{"compound": "cubic perovskite potassium zinc trifluoride", "method": "DFT-PBE", "calculated energy band gap [eV]": 3.64}
{"compound": "O7Sc2SiTi", "space_group": "Cm, #8", "system": "(010) surface, d_slab = 8.6 Å", "method": "DFT (LDA)", "average distance from each atom to its closest neighbor [Å]": 1.758, "geometric slab thickness excluding atomic radii [Å]": 7.593, "min. internuclear distance [Å]": 1.610}
{"compound": "GeS2Sb2Te2", "space_group": "R3m, #160", "system": "2D form, 2L", "method": "DFT (LDA)", "remark": "doubtful", "EA [eV]": 6.13}
{"compound": "BaO6SrZr2", "space_group": "Fm-3m, #225", "method": "MACE-MPA-0 (machine-learned potential)", "bulk modulus K [GPa]": 153}
{"compound": "AuGaLi2", "space_group": "F-43m, #216", "method": "DFT (LDA)", "D(E) averaged from about 0.4 eV below to about 0.4 eV above EF [states/eV per atom]": 0.304}
{"compound": "C3Si2Sn", "space_group": "Imm2, #44", "method": "rSCAN", "hole effective mass mh* harmonically averaged over directions [m_e]": 0.574}
{"compound": "Ge", "space_group": "P43212", "system": "(001) surface, 9.0 Å film, hydrogen-capped", "method": "DFT-HSE06", "EA [eV]": 3.55}
{"compound": "TiMo", "space_group": "Cmmm", "system": "(100) surface, 6.3 Å film", "method": "DFT (LDA)", "remark": "doubtful: it includes the strain energy of another functional's geometry", "specific surface energy [J/m²]": 2.92}
{"compound": "Fe4Ni3", "space_group": "C2/m, #12", "system": "(110) surface, d_slab = 11.8 Å", "method": "DFT-PBE", "D(E) averaged from about 0.2 eV below to about 0.2 eV above EF [states/eV per atom]": 1.009, "spin polarisation near the Fermi level [%]": -59.95, "maximum atom-resolved spin moment [Bohr magnetons]": 2.738}
{"compound": "Co3IrSi4", "space_group": "R3, #146", "system": "Ge dopant on a Si site (next to 6 Co, 1 Ir and 6 Si), Ge doping level: 12.5%", "method": "DFT-PBE", "calculated ε(lowest unoccupied) − ε(highest occupied) [eV]": 0.000}
{"compound": "ZrN (zirconium(III) nitride)", "system": "(10-10)-cut slab, thickness ≈ 8 Å", "method": "DFT-PBE", "D(E) averaged from about 0.2 eV below to about 0.2 eV above EF [states/eV per atom]": 0.387}
{"compound": "BaS (barium monosulfide)", "space_group": "P63/mmc, #194", "method": "HSE06@PBE", "calculated minimum direct band gap [eV]": 3.388, "experimental value": "BaS (NaCl structure, Fm-3m): smallest direct gap = 3.94 eV (2 K, at X)"}
{"compound": "CoRh", "space_group": "R-3m, #166", "method": "DFT-PBEsol", "total magnetic moment per atom [Bohr magnetons per atom]": 1.15}
{"compound": "YGaAlN3", "space_group": "P21", "method": "rev-vdW-DF2", "electron effective mass m* [m_e]": 0.67}
{"compound": "MoTaW", "space_group": "Fmm2, #42", "method": "PET-OMat-S (machine-learned potential)", "volume per atom [Å3/atom]": 16.6}
{"compound": "SiGe", "space_group": "Pmma", "system": "(100) surface, 11.9 Å film, hydrogen-capped", "method": "DFT-PBE", "ionization potential (IP) [eV]": 4.52}
{"compound": "rutile GeO2", "space_group": "P42/mnm", "system": "(101) surface, 4.8 Å film", "method": "DFT (LDA)", "EA [eV]": 4.97}
{"compound": "AsCaO6Sb", "space_group": "P312, #149", "system": "neutral Cu in an interstitial position, 27-atom cell, chemical potentials of the pure elements", "method": "RPBE", "remark": "doubtful: it includes the strain energy of another functional's geometry", "defect formation enthalpy ΔHf [eV]": 3.82}
{"compound": "Al2SeTe", "space_group": "R3m, #160", "system": "2D form, 1 layer thick", "method": "PBEsol+D3(BJ)", "calculated energy band gap [eV]": 1.48}
{"compound": "Al2O5Si", "space_group": "Cmcm, #63", "system": "(001) surface, d_slab = 4.5 Å", "method": "DFT-PBEsol", "calculated minimum direct band gap [eV]": 2.870, "experimental value": "bulk Al2O5Si (Pnma): band gap = 9.1 eV (single crystal, XPS valence edge plus core-level electron energy loss onset)"}
{"compound": "O4PbPt2", "space_group": "P-1, #2", "method": "DFT-PBEsol", "remark": "doubtful", "D(E) averaged from about 0.4 eV below to about 0.4 eV above EF [states/eV per atom]": 0.295}
{"compound": "Al2InGaO6", "space_group": "R3", "method": "DFT (LDA)", "calculated widest gap in the density of states around EF [eV]": 3.116, "calculated ε(lowest unoccupied) − ε(highest occupied) [eV]": 3.116}
{"compound": "rhombohedral lanthanum aluminium oxide", "method": "DFT-HSE06", "calculated energy band gap [eV]": 5.31, "experimental value": "band gap = 5.6 eV (single crystal, optical measurement)"}
{"compound": "CuPt-ordered AlInP2", "system": "(11-20) surface, d_slab = 8.1 Å", "method": "MACE-MPA-0+D3(BJ) (machine-learned potential)", "specific surface energy [J/m²]": 0.88}